DFT results

V2HfC2N in P3m1, no. 156 | PET-OMat-S (machine-learned potential) | volume 10.1 Å3/atom
ZnMg5O6 in P-3m1, no. 164, (0001) plane strained biaxially by +0.75% | PET-OMat-S (machine-learned potential) | volume 9.9 Å3/atom
In2Ti6P in P-62m, no. 189 | PET-OMat-S (machine-learned potential) | volume 17.8 Å3/atom
W2TaN3 in R32, no. 155 | DFT (LDA) | volume 10.0 Å3/atom
VS in P-6m2 | TM | volume 13.0 Å3/atom; vs experiment: VS (P63/mmc): volume 14.21 Å³/atom (diffraction)
NiAsTe in Pmn21, no. 31 | DFT-r2SCAN | volume 19.4 Å3/atom
CdZn2Ti3 in Cmmm, no. 65 | optPBE-vdW (remark: doubtful) | volume 16.8 Å3/atom
ZnMgSe2 in R3m, no. 160, (0001) plane strained biaxially by +1.5% | PET-OMat-S (machine-learned potential) | volume 25.8 Å3/atom